Relaxed structures from a DFT study of Gd on Si's site in HfSiO4 (I41/amd)

They can include metastable forms and reference structures, such as a clean host or a free molecule. Learned potentials proposed many of the starting structures, and made any amorphous part.

A periodic cell (GdHf16O64Si15, charge -1), relaxed in r2SCAN with forces of up to 0.11 eV/Å left:
96
Lattice="6.5812 -6.5812 5.9708 6.5812 6.5812 5.9708 -6.5812 -6.5812 5.9708" pbc="T T T"
O 1.218 -1.635 2.645
O -1.212 -1.506 2.648
Si 0.01 -1.619 3.721
Hf 3.144 1.646 3.747
O 3.277 -0.431 4.136
O 3.325 -2.866 4.161
O -0.025 -2.862 4.773
O 0.03 -0.442 4.845
Hf -0.031 -4.936 5.206
Si 3.303 -1.639 5.215
O -4.463 -4.93 5.559
O -2.081 -4.936 5.64
O 4.533 -4.938 5.644
O 2.057 -4.937 5.655
O 2.123 1.646 5.698
O 4.54 1.645 5.662
O 2.093 -1.688 6.295
O 4.515 -1.601 6.292
Hf 6.604 -1.651 6.613
Hf 6.606 4.938 6.61
Si -3.321 -4.936 6.707
Si 3.292 -4.935 6.678
Hf 0.004 -1.647 6.685
Si 3.337 1.646 6.745
O 6.728 -6.283 6.801
O 6.709 -3.594 6.808
O -0.059 -6.144 7.087
O -0.059 -3.727 7.087
O 6.605 0.437 7.129
O 6.604 2.853 7.129
O -3.356 -6.16 7.766
O 3.401 -6.128 7.786
O -3.355 -3.713 7.769
O 3.396 -3.742 7.784
O 3.33 0.424 7.814
O 3.332 2.868 7.814
Hf -3.314 -8.223 8.198
Hf 3.295 -8.236 8.197
Si -0.139 -4.936 8.172
Gd 6.039 -4.947 8.208
Hf 3.294 -1.634 8.197
Si 6.595 1.645 8.212
O -1.229 -8.164 8.558
O 1.228 -8.101 8.566
O 1.227 -1.77 8.564
O 5.366 -1.775 8.622
O -1.23 -1.711 8.556
O 7.797 -1.658 8.614
O 1.08 -4.936 9.247
O -1.326 -4.936 9.26
O 5.362 1.645 9.276
O 7.77 1.646 9.335
O 7.739 -4.936 9.469
Si -0.003 -8.162 9.619
Si -0.004 -1.711 9.617
Hf 3.085 -4.934 9.675
Si 6.59 -1.671 9.692
Hf 3.296 1.646 9.707
Hf 9.858 1.645 9.71
O 4.985 -4.931 10.015
O 3.32 -9.426 10.097
O 3.202 -7.011 10.08
O 3.202 -2.858 10.078
O 9.857 -2.86 10.108
O 3.315 -0.443 10.099
O 9.905 -0.425 10.131
O 0.005 -9.413 10.602
O 0.001 -0.459 10.598
O -0.007 -6.973 10.738
O -0.007 -2.9 10.736
O 6.559 -0.428 10.744
O 6.613 -2.847 10.817
Hf 0.066 -11.518 11.1
Si 3.289 -8.202 11.17
Hf -0.042 -4.937 11.204
Si 3.289 -1.668 11.17
Si 9.885 -1.651 11.186
Hf 6.595 -4.934 11.338
O 2.196 -4.935 11.591
O 2.084 -8.194 12.247
O 4.503 -8.172 12.246
O 2.085 -1.684 12.247
O 4.504 -1.698 12.245
O 4.803 -4.938 12.343
O 11.098 -1.687 12.262
O 8.676 -1.6 12.268
Hf 6.586 -1.642 12.656
Si 3.308 -4.936 12.801
O 6.783 -6.209 13.178
O 6.782 -3.662 13.178
O 3.111 -6.165 13.852
O 3.115 -3.708 13.853
Hf 3.266 -8.23 14.17
Si 6.592 -4.936 14.169
O 5.349 -4.936 15.212
O 7.821 -4.935 15.253

A periodic cell (GdHf16O64Si15, charge +1), relaxed in r2SCAN with forces of up to 0.40 eV/Å left:
96
Lattice="6.5812 -6.5812 5.9708 6.5812 6.5812 5.9708 -6.5812 -6.5812 5.9708" pbc="T T T"
O -1.239 -1.662 2.638
O 1.194 -1.432 2.658
Hf 3.673 1.664 3.626
Si -0.036 -1.61 3.722
O 3.247 -2.811 4.114
O 3.367 -0.37 4.127
O 0.008 -2.847 4.773
O -0.046 -0.406 4.831
Hf 0.012 -4.934 5.186
Si 3.287 -1.6 5.2
O -4.526 -4.959 5.634
O 2.072 -4.932 5.645
O 4.461 -4.902 5.582
O 4.465 1.674 5.589
O -2.058 -4.927 5.653
O 1.905 1.325 5.863
O 2.068 -1.608 6.272
O 4.493 -1.623 6.28
Hf 6.558 -1.691 6.65
Hf 6.543 4.942 6.619
Si -3.293 -4.931 6.663
Si 3.312 -4.935 6.713
Hf -0.002 -1.657 6.691
Si 3.351 1.629 6.747
O 6.439 -6.247 6.88
O 6.574 -3.665 6.931
O 0.074 -6.148 7.078
O 0.076 -3.723 7.077
O 6.56 0.428 7.126
O 6.572 2.857 7.128
O 3.346 -6.16 7.773
O -3.412 -6.101 7.815
O -3.414 -3.76 7.812
O 3.345 -3.724 7.791
O 3.31 0.42 7.794
O 3.262 2.862 7.761
Si 0.204 -4.936 8.136
Hf -3.307 -8.241 8.199
Hf 3.29 -8.212 8.185
Hf 3.298 -1.675 8.194
Si 6.546 1.641 8.204
Gd 7.227 -5.056 8.334
O 1.212 -8.18 8.571
O -1.234 -8.146 8.576
O -1.229 -1.741 8.561
O 1.219 -1.696 8.569
O 5.354 -1.653 8.603
O 7.795 -1.783 8.654
O -1.02 -4.939 9.216
O 1.352 -4.941 9.253
O 7.759 1.645 9.294
O 5.325 1.654 9.277
O 5.441 -4.934 9.506
Si -0.008 -8.183 9.647
Si -0.007 -1.696 9.634
Hf 3.405 -4.937 9.701
Si 6.548 -1.673 9.699
Hf 3.254 1.64 9.693
Hf 9.832 1.657 9.739
O 3.252 -9.453 10.1
O 3.303 -7.01 10.11
O 3.299 -2.866 10.12
O 9.992 -2.874 10.076
O 3.271 -0.426 10.104
O 9.853 -0.441 10.1
O 8.289 -4.812 10.425
O -0.026 -0.456 10.648
O -0.022 -9.419 10.671
O -0.006 -6.977 10.741
O -0.002 -2.902 10.734
O 6.568 -0.428 10.748
O 6.499 -2.857 10.826
Hf -0.073 -11.514 11.171
Si 3.272 -8.232 11.178
Hf 0.073 -4.945 11.212
Si 9.874 -1.668 11.164
Si 3.273 -1.641 11.184
Hf 6.32 -4.93 11.382
O 2.024 -4.939 11.624
O 4.377 -4.925 11.715
O 8.641 -1.699 12.22
O 4.484 -8.266 12.264
O 2.066 -8.202 12.268
O 2.058 -1.655 12.265
O 11.065 -1.683 12.257
O 4.475 -1.606 12.283
Hf 6.574 -1.628 12.659
Si 3.158 -4.93 12.758
O 6.438 -6.176 13.176
O 6.517 -3.713 13.155
O 3.204 -6.151 13.807
O 3.189 -3.703 13.803
Hf 3.277 -8.196 14.169
Si 6.528 -4.94 14.228
O 7.783 -4.948 15.24
O 5.298 -4.909 15.265

A periodic cell (GdHf16O64Si15, charge +3), relaxed in r2SCAN with forces of up to 0.24 eV/Å left:
96
Lattice="6.5812 -6.5812 5.9708 6.5812 6.5812 5.9708 -6.5812 -6.5812 5.9708" pbc="T T T"
O -1.193 -1.561 2.588
O 1.202 -1.596 2.625
O 1.409 1.25 3.597
Si -0.01 -1.621 3.722
Hf 3.43 1.49 3.893
O 3.272 -2.942 4.141
O 3.371 -0.532 4.16
O -0.024 -2.878 4.757
O -0.087 -0.466 4.855
Hf -0.001 -4.92 5.229
Si 3.258 -1.736 5.226
O 4.428 -5.14 5.512
O -2.195 -4.958 5.582
O 2.028 -4.966 5.622
O 4.61 1.605 5.686
O 2.174 1.633 5.761
O -4.815 -4.969 6.105
O 2.041 -1.688 6.3
O 4.468 -1.646 6.304
Hf 6.469 -1.43 6.627
Si 3.268 -4.995 6.673
Hf -0.013 -1.643 6.712
Hf 6.59 4.795 6.731
Si -3.291 -5.041 6.753
Si 3.404 1.627 6.777
O 5.931 -3.851 6.887
O -0.027 -6.144 7.13
O -0.043 -3.711 7.106
O 6.631 0.486 7.087
O 6.616 2.857 7.126
O 3.285 -3.754 7.737
O -3.15 -6.229 7.827
O 3.251 -6.179 7.795
O 5.746 -5.18 7.833
O -3.275 -3.777 7.83
O 3.367 0.406 7.837
O 3.415 2.853 7.829
Hf -3.271 -8.282 8.203
Hf 3.281 -8.235 8.207
Si 0 -4.918 8.189
Gd 7.674 -3.86 8.203
Hf 3.251 -1.683 8.207
Si 6.618 1.653 8.215
O -1.201 -8.261 8.599
O 1.222 -8.224 8.622
O 5.355 -1.579 8.583
O 7.756 -1.603 8.559
O -1.194 -1.585 8.672
O 1.213 -1.595 8.651
O 5.37 -4.884 9.123
O -1.165 -4.904 9.313
O 1.224 -4.908 9.26
O 5.404 1.616 9.28
O 7.82 1.616 9.275
Hf 3.363 1.624 9.642
Hf 9.856 1.597 9.65
Si 0 -8.208 9.681
Hf 3.238 -4.96 9.66
Si 6.539 -1.589 9.694
Si 0.025 -1.581 9.754
O 3.263 -9.491 10.129
O 3.267 -7.046 10.131
O 3.29 -2.865 10.069
O 9.804 -2.918 10.087
O 9.825 -0.488 10.064
O 3.24 -0.413 10.155
O 6.683 -2.972 10.532
O -0.01 -6.968 10.743
O -0.024 -9.395 10.804
O 0.03 -2.838 10.789
O 6.566 -0.447 10.813
O 0.011 -0.401 10.919
Hf -0.114 -11.464 11.018
Hf 0.077 -4.89 11.148
Si 3.252 -8.276 11.207
Hf 6.737 -5.013 11.208
Si 3.292 -1.67 11.186
Si 9.85 -1.696 11.175
O 4.578 -4.94 11.485
O 2.126 -4.933 11.572
O 4.541 -1.714 12.227
O 11.094 -1.676 12.235
O 2.016 -8.337 12.293
O 4.474 -8.265 12.298
O 2.085 -1.673 12.289
O 8.651 -1.675 12.275
Si 3.387 -4.937 12.611
Hf 6.587 -1.632 12.71
O 6.656 -3.708 13.045
O 6.65 -6.154 13.102
O 3.344 -6.162 13.699
O 3.342 -3.749 13.721
Si 6.65 -4.908 14.134
Hf 3.394 -8.164 14.177
O 5.395 -4.916 15.181
O 7.827 -4.899 15.285

A periodic cell (GdHf16O64Si15, atomic moments summing to 0.9 μB), relaxed in r2SCAN with forces of up to 0.17 eV/Å left:
96
Lattice="6.5812 -6.5812 5.9708 6.5812 6.5812 5.9708 -6.5812 -6.5812 5.9708" pbc="T T T"
O 0.352 0.266 0.796
O -1.164 -1.403 2.621
O 1.248 -1.671 2.656
Si 0.035 -1.618 3.722
Hf 3.16 1.644 3.745
O 3.293 -0.433 4.135
O 3.338 -2.877 4.168
O -0.032 -2.853 4.771
O 0.017 -0.415 4.823
Hf -0.01 -4.937 5.201
Si 3.308 -1.642 5.219
O 2.074 -4.947 5.649
O -4.44 -4.845 5.556
O 4.55 -4.985 5.676
O -2.062 -4.931 5.651
O 4.532 1.64 5.654
O 2.137 1.655 5.73
O 2.085 -1.655 6.286
O 4.512 -1.617 6.309
Hf 6.633 4.892 6.589
Si -3.308 -4.929 6.711
Si 3.293 -4.921 6.692
Hf 6.596 -1.719 6.665
Hf -0.002 -1.648 6.686
Si 3.362 1.653 6.765
O 6.582 -3.689 6.915
O -0.045 -6.145 7.09
O -0.039 -3.724 7.088
O 6.593 0.413 7.133
O 6.586 2.842 7.134
O -3.349 -6.166 7.759
O 3.433 -6.099 7.83
O -3.342 -3.727 7.798
O 3.332 -3.726 7.796
O 3.345 0.436 7.831
O 3.369 2.884 7.819
Hf -3.286 -8.222 8.202
Hf 3.31 -8.224 8.203
Gd 6.016 -5.228 8.225
Si -0.137 -4.934 8.165
Hf 3.299 -1.623 8.203
Si 6.604 1.623 8.21
O -1.205 -8.185 8.577
O 1.246 -8.135 8.592
O -1.23 -1.73 8.557
O 1.22 -1.725 8.559
O 7.798 -1.673 8.606
O 5.359 -1.742 8.656
O 1.087 -4.949 9.238
O -1.315 -4.946 9.262
O 5.387 1.641 9.293
O 7.806 1.649 9.305
O 7.736 -4.947 9.483
Si -0.008 -1.711 9.618
Si 0.012 -8.185 9.65
Hf 3.033 -4.899 9.692
Si 6.602 -1.669 9.703
Hf 9.885 1.637 9.715
Hf 3.33 1.664 9.722
O 5.022 -4.733 10.023
O 3.36 -9.385 10.078
O 3.245 -6.957 10.121
O 9.861 -2.866 10.129
O 3.183 -2.849 10.09
O 3.301 -0.424 10.122
O 9.898 -0.434 10.115
O -0.031 -0.463 10.607
O 0.027 -9.428 10.661
O 0.009 -2.911 10.729
O 6.591 -0.419 10.749
O -0.002 -6.992 10.755
O 6.675 -2.825 10.849
Hf 0.085 -11.515 11.127
Si 3.297 -8.187 11.181
Hf -0.068 -4.968 11.204
Si 3.302 -1.657 11.18
Si 9.896 -1.643 11.192
Hf 6.694 -4.906 11.326
O 2.103 -4.915 11.6
O 4.659 -5.04 12.004
O 2.081 -8.225 12.248
O 4.53 -1.684 12.24
O 4.504 -8.187 12.261
O 2.112 -1.734 12.266
O 11.116 -1.657 12.265
O 8.7 -1.588 12.296
Hf 6.6 -1.627 12.666
Si 3.24 -4.946 12.764
O 6.685 -6.176 13.157
O 6.676 -3.69 13.163
O 3.18 -6.168 13.817
O 3.23 -3.724 13.819
Hf 3.273 -8.251 14.174
Si 6.616 -4.937 14.201
O 5.366 -4.936 15.23
O 7.849 -4.927 15.25

A periodic cell (GdHf16O64Si15, charge +2, atomic moments summing to 0.8 μB), relaxed in r2SCAN with forces of up to 0.32 eV/Å left:
96
Lattice="6.5812 -6.5812 5.9708 6.5812 6.5812 5.9708 -6.5812 -6.5812 5.9708" pbc="T T T"
O -1.27 -1.687 2.627
O 1.15 -1.359 2.642
Hf 3.665 1.689 3.625
Si -0.075 -1.622 3.713
O 3.21 -2.805 4.104
O 3.358 -0.362 4.127
O -0.002 -2.845 4.77
O -0.079 -0.388 4.789
Hf -0.018 -4.944 5.183
Si 3.27 -1.595 5.194
O -2.114 -4.936 5.632
O 2.051 -4.936 5.631
O 4.445 -4.859 5.582
O 4.455 1.684 5.585
O -4.616 -4.935 5.703
O 1.884 1.375 5.849
O 2.05 -1.595 6.263
O 4.482 -1.646 6.278
Hf 6.503 4.903 6.588
Si -3.324 -4.915 6.672
Si 3.283 -4.931 6.705
Hf -0.026 -1.658 6.677
Hf 6.537 -1.597 6.674
Si 3.333 1.635 6.737
O 6.316 -6.271 6.836
O 6.619 -3.707 7.034
O 0.05 -6.156 7.075
O 0.045 -3.731 7.066
O 6.532 0.442 7.121
O 6.562 2.856 7.117
O 3.327 -6.161 7.76
O -3.441 -6.097 7.818
O -3.411 -3.745 7.813
O 3.319 -3.722 7.785
O 3.302 0.42 7.78
O 3.236 2.858 7.763
Si 0.19 -4.942 8.127
Hf -3.312 -8.242 8.197
Hf 3.256 -8.214 8.182
Hf 3.264 -1.671 8.189
Si 6.524 1.656 8.206
Gd 7.271 -5.365 8.372
O -1.251 -1.75 8.547
O -1.253 -8.181 8.603
O 1.186 -8.209 8.591
O 1.196 -1.715 8.551
O 5.345 -1.668 8.582
O 7.773 -1.726 8.64
O -1.027 -4.952 9.213
O 1.344 -4.943 9.243
O 7.735 1.646 9.29
O 5.301 1.663 9.271
O 5.47 -4.916 9.43
Si -0.028 -1.717 9.611
Si -0.025 -8.224 9.677
Hf 3.395 -4.935 9.683
Si 6.533 -1.676 9.697
Hf 3.235 1.646 9.676
Hf 9.8 1.665 9.721
O 3.221 -9.462 10.106
O 3.28 -7.009 10.1
O 3.285 -2.859 10.112
O 9.951 -2.864 10.072
O 3.237 -0.418 10.104
O 9.841 -0.428 10.1
O 8.274 -4.84 10.409
O -0.042 -0.474 10.621
O -0.039 -9.444 10.745
O -0.029 -2.913 10.721
O 6.529 -0.43 10.745
O -0.023 -6.996 10.759
O 6.485 -2.852 10.828
Hf -0.117 -11.582 11.123
Si 3.245 -8.232 11.171
Hf 0.064 -4.946 11.191
Si 9.837 -1.659 11.161
Si 3.247 -1.637 11.184
Hf 6.307 -4.908 11.363
O 2.01 -4.942 11.608
O 4.363 -4.92 11.68
O 8.609 -1.685 12.223
O 11.032 -1.7 12.247
O 4.459 -8.256 12.252
O 2.031 -8.221 12.265
O 2.027 -1.644 12.262
O 4.448 -1.6 12.289
Si 3.153 -4.927 12.738
Hf 6.548 -1.633 12.672
O 6.425 -6.181 13.154
O 6.488 -3.716 13.152
O 3.189 -6.147 13.789
O 3.174 -3.701 13.788
Hf 3.257 -8.189 14.163
Si 6.511 -4.952 14.209
O 7.753 -4.965 15.244
O 5.282 -4.929 15.259

A periodic cell (GdHf16O64Si15, charge -1), relaxed in r2SCAN with forces of up to 0.22 eV/Å left:
96
Lattice="6.5812 -6.5812 5.9708 6.5812 6.5812 5.9708 -6.5812 -6.5812 5.9708" pbc="T T T"
O 1.236 -1.635 2.638
O -1.197 -1.551 2.655
Si 0.032 -1.63 3.72
Hf 3.144 1.642 3.731
O 3.295 -0.434 4.138
O 3.346 -2.868 4.153
O 0.013 -2.874 4.772
O 0.061 -0.461 4.851
Hf -0.004 -4.943 5.202
Si 3.331 -1.647 5.214
O -4.425 -5.004 5.538
O -2.05 -4.942 5.643
O 2.092 -4.943 5.642
O 4.581 -4.905 5.68
O 2.142 1.634 5.686
O 4.56 1.642 5.662
O 2.126 -1.701 6.301
O 4.545 -1.623 6.29
Hf 6.643 -1.648 6.593
Hf 6.625 4.957 6.628
Si -3.298 -4.947 6.7
Si 3.311 -4.948 6.679
Hf 0.034 -1.656 6.686
Si 3.355 1.634 6.737
O 6.694 -6.259 6.843
O 6.899 -3.573 6.774
O -0.024 -6.15 7.084
O -0.023 -3.734 7.087
O 6.623 0.432 7.128
O 6.63 2.852 7.124
O -3.344 -3.712 7.747
O -3.337 -6.16 7.775
O 3.4 -6.145 7.779
O 3.422 -3.761 7.797
O 3.357 0.409 7.804
O 3.344 2.853 7.811
Hf 3.315 -8.25 8.194
Hf -3.294 -8.226 8.195
Si -0.117 -4.942 8.171
Gd 6.02 -4.815 8.166
Hf 3.322 -1.651 8.196
Si 6.622 1.645 8.206
O -1.211 -8.156 8.547
O 1.247 -8.12 8.563
O 5.414 -1.856 8.598
O 1.259 -1.767 8.575
O -1.198 -1.706 8.562
O 7.837 -1.637 8.622
O -1.311 -4.935 9.25
O 1.099 -4.939 9.251
O 5.389 1.644 9.272
O 7.797 1.638 9.329
O 7.736 -4.937 9.452
Si 0.011 -8.163 9.61
Si 0.025 -1.71 9.627
Hf 3.103 -4.959 9.685
Si 6.623 -1.682 9.687
Hf 3.327 1.629 9.698
Hf 9.886 1.644 9.706
O 5.015 -4.981 9.994
O 3.328 -9.447 10.107
O 3.235 -7.031 10.069
O 3.233 -2.88 10.088
O 9.878 -2.862 10.098
O 3.371 -0.467 10.079
O 9.948 -0.422 10.141
O -0.01 -9.415 10.592
O 0.038 -0.46 10.62
O 0.017 -6.973 10.728
O 0.016 -2.898 10.741
O 6.563 -0.437 10.732
O 6.634 -2.857 10.812
Hf 0.107 -11.52 11.1
Si 3.321 -8.213 11.168
Hf -0.03 -4.931 11.201
Si 3.315 -1.679 11.168
Si 9.91 -1.657 11.183
Hf 6.612 -4.954 11.32
O 2.213 -4.953 11.594
O 4.538 -8.19 12.241
O 2.122 -8.15 12.245
O 2.105 -1.667 12.24
O 4.523 -1.704 12.249
O 4.814 -4.931 12.318
O 11.118 -1.7 12.265
O 8.695 -1.612 12.258
Hf 6.606 -1.654 12.651
Si 3.328 -4.94 12.798
O 6.796 -6.216 13.174
O 6.798 -3.669 13.172
O 3.134 -3.709 13.847
O 3.154 -6.163 13.859
Hf 3.297 -8.231 14.166
Si 6.615 -4.941 14.162
O 5.375 -4.943 15.212
O 7.845 -4.943 15.247

A periodic cell (GdHf16O64Si15, charge -1), relaxed in r2SCAN with forces of up to 0.10 eV/Å left:
96
Lattice="6.5812 -6.5812 5.9708 6.5812 6.5812 5.9708 -6.5812 -6.5812 5.9708" pbc="T T T"
O -1.185 -1.581 2.629
O 1.253 -1.586 2.695
Si 0.005 -1.623 3.731
O 1.447 1.171 3.774
Hf 3.365 1.592 3.892
O 3.446 -0.478 4.12
O 3.318 -2.888 4.174
O 0.001 -2.878 4.777
O -0.127 -0.5 4.901
Hf 0.009 -4.925 5.217
Si 3.291 -1.646 5.217
O 4.438 -5.067 5.538
O -4.528 -4.867 5.66
O -2.078 -4.886 5.661
O 2.056 -4.936 5.657
O 4.573 1.643 5.694
O 2.129 1.766 5.849
O 2.05 -1.62 6.261
O 4.461 -1.491 6.313
Hf 6.533 -1.56 6.532
O 6.114 -3.481 6.637
Si -3.299 -4.957 6.724
Si 3.312 -4.934 6.704
Hf -0.013 -1.665 6.707
Hf 6.601 5.081 6.685
Si 3.383 1.687 6.814
O 6.636 -6.102 6.936
O -0.001 -6.136 7.095
O 0.012 -3.72 7.11
O 6.607 0.471 7.134
O 6.607 2.915 7.143
O 3.35 -3.685 7.739
O -3.257 -6.188 7.762
O 3.347 -6.124 7.806
O -3.504 -3.781 7.854
O 3.345 0.458 7.867
O 3.433 2.908 7.87
Hf -3.27 -8.227 8.203
Hf 3.337 -8.182 8.2
Si 0.042 -4.932 8.198
Gd 7.049 -4.415 8.221
Hf 3.291 -1.627 8.202
Si 6.586 1.693 8.206
O -1.184 -8.174 8.535
O 1.264 -8.072 8.527
O 7.738 -1.845 8.546
O -1.235 -1.694 8.603
O 1.214 -1.664 8.584
O 5.332 -1.627 8.64
O -1.179 -4.907 9.27
O 1.263 -4.912 9.261
O 5.381 1.647 9.308
O 7.797 1.656 9.296
O 5.393 -4.903 9.483
Si 0.047 -8.131 9.586
Hf 3.416 -4.921 9.726
Si 0 -1.655 9.662
Si 6.563 -1.647 9.679
Hf 9.853 1.63 9.702
Hf 3.295 1.674 9.73
O 3.29 -9.414 10.109
O 3.321 -6.993 10.135
O 9.898 -2.88 10.117
O 3.276 -2.844 10.094
O 9.804 -0.47 10.064
O 3.27 -0.403 10.148
O 0.142 -9.388 10.542
O -0.004 -6.941 10.707
O 6.657 -2.893 10.725
O -0.009 -0.414 10.677
O 6.628 -0.433 10.745
O 0.021 -2.842 10.764
Hf -0.067 -11.478 11.119
Si 3.284 -8.217 11.195
Hf 0.062 -4.865 11.187
Si 9.886 -1.655 11.179
Si 3.294 -1.645 11.188
Hf 6.617 -5.013 11.262
O 2.091 -4.918 11.612
O 4.521 -4.942 11.708
O 4.538 -1.677 12.225
O 11.108 -1.612 12.242
O 4.468 -8.297 12.311
O 2.058 -8.201 12.256
O 2.095 -1.654 12.282
O 8.685 -1.652 12.26
Hf 6.613 -1.641 12.643
Si 3.276 -4.936 12.718
O 6.589 -6.167 13.136
O 6.597 -3.691 13.114
O 3.239 -6.172 13.775
O 3.265 -3.722 13.795
Hf 3.28 -8.24 14.173
Si 6.6 -4.916 14.174
O 5.35 -4.924 15.21
O 7.827 -4.929 15.229
